Crystal  Symmetry  System  Theory  Volume [Å³ per atom]  lab value
Co2MgZr  #225  +3% biaxial strain in the (110) plane  EAM (force field)  16.5  -
FeSi3Zr2  #194  -  DFT-HSE06  14.4  -
Au2Nb  #191  -1.5% biaxial strain in the (11-20) plane  rev-vdW-DF2  17.0  unstrained Au2Nb (P6/mmm): volume = 16.89 Å³/atom (diffraction)
CdPb3S2Se2  #160  -  vdW-DF-cx  26.1  -
Fe3GaPt4  #47  -  PET-OMat-S (machine-learned potential)  13.5  -
MoNbReSe8W  #25  +0.75% biaxial strain in the (010) plane  HSE06+D3(BJ)  19.0  -
Cr3Mo3Si2  #148  at 7.5 GPa  BLYP  13.3  -
GeN4SiZn2  #121  -  SCAN  10.7  -